formula  space group  system  method  volume [Å³/atom]  experiment
BeTe  F-43m  +0.8% biaxial strain in the (001) plane  DFT (PBEsol)  22.2  -
ordered Hf₀.₅Zr₀.₅C  R3̄m  -  DFT (r2SCAN)  12.8  -
C1 N3 Ti4  Pm3̄m  -  DFT (PBE)  9.7  -
rock-salt PbTe  Fm-3m  -  DFT (PBEsol)  33.4  volume 33.73 Å³/atom (diffraction)
Heusler LiNi₂Ge  -  -  DFT (r2SCAN)  11.1  -
2H-Ag  -  hexagonal close-packed starting structure  DFT (r2SCAN)  17.4  volume 17.81 Å³/atom (diffraction)
NaPd  Fd-3m  -  AM05+SOC  17.7  -
2H-SiC  P63mc  +0.5% biaxial strain in the (10-10) plane  PET-OMat-S+D3(BJ) (machine-learned potential)  10.4  unstrained SiC (P63mc): volume 10.34 Å³/atom (diffraction)